DFT results

| Crystal | Symmetry | Case | Functional | Result | experimental value |
|---|---|---|---|---|---|
| bismuth telluroiodide (BiTeI) | P3m1, #156 | neutral hydrogen at an interstitial site, 27-atom cell | PBE+D3(BJ) | computed max. energy gap near E_F 0.598 eV; computed occupied-unoccupied gap 0.000 eV | undoped BiTeI (trigonal polar layered, P3m1): band gap = 0.36 eV (optical spectroscopy) |
| W2MoS3Se3 | - | phosphorus dopant on a selenium site (site 3 of 3) in a sheet, 11.1% P | HSE06 | computed max. energy gap near E_F 1.679 eV; computed occupied-unoccupied gap 0.556 eV; largest local magnetic moment (spin contribution) 0.105 μ_B | - |
| K2Na3Br5 | I4/mmm | - | PBE0+D3(BJ)-ATM | computed max. energy gap near E_F 5.983 eV; computed occupied-unoccupied gap 5.983 eV | - |
| chalcopyrite silver aluminum telluride | - | - | r2SCANh | computed max. energy gap near E_F 2.181 eV; computed occupied-unoccupied gap 2.181 eV | band gap = 2.27 eV |